First-principles data

According to r2SCAN+rVV10, SnTiTe4 in #164 (under 1.5 GPa pressure) has a V/N of 28.9 A^3/atom.

According to MACE-MPA-0 (machine-learned potential), ordered Ta0.5Nb0.5Al3 in #5 has a modulus of rigidity (Hill average) of 116.6 GPa, an E_Hill of 281.7 GPa, a highest Γ-point phonon frequency of the simulation cell of 379.3 1/cm and an E_rel (reference: C2/m ordering, 50% unlike pairs) of -1.013 meV/atom.

According to r2SCAN meta-GGA, Ba3SrTa2O9 in #194 has a V/N of 16.7 A^3/atom. Experimentally, Ba3SrTa2O9 (P63/mmc) has a volume of 16.34 Å³/atom (diffraction).

According to DFT (PBEsol), PbTi2HfO6 in #123 has an average DOS within approximately ±0.2 eV of the Fermi level of 0.294 states/eV per atom.

At the SevenNet-l3i5 (machine-learned potential) level, TaTiS2Se2 in #156 (remark: doubtful: it includes the strain energy of another functional's geometry) shows a formation enthalpy of -0.99 eV per atom.

At the SevenNet-0 (machine-learned potential) level, L10 titanium monoaluminide shows a V/N of 16.2 A^3/atom.

According to DFT (PBE), Sr2TiNbO6 in #123 ((001) biaxial strain, ε = +1.5%) has an average DOS within approximately ±0.2 eV of the Fermi level of 0.205 states/eV per atom.

According to DFT-LDA, ZrVSe4 in #7 has a magnetization M of 0.17 μ_B/atom.

According to DFT (PBE), Li6Hf2O7 in #15 ((001) biaxial strain, ε = -1.5%) has a hole conductivity effective mass (directional harmonic mean) of 1.211 m0, a strain energy of 4.394 meV/atom and an average in-plane stress (tensile positive) of -4.218 GPa.

According to DFT (PBE), cubic BaTiO3 in Pm-3m has an energy per atom referenced to the P4mm structure of 10.11 meV/atom.

At the r2SCAN meta-GGA level, Ti2Si3C5 in #160 ((0001) biaxial strain, ε = +1.2%) shows a V/N of 11.6 A^3/atom.

At the DFT (PBE) level, Cr4AlSnC2 in #187 ((0001) biaxial strain, ε = +1.2%) shows a magnetization M of 0.44 μ_B/atom.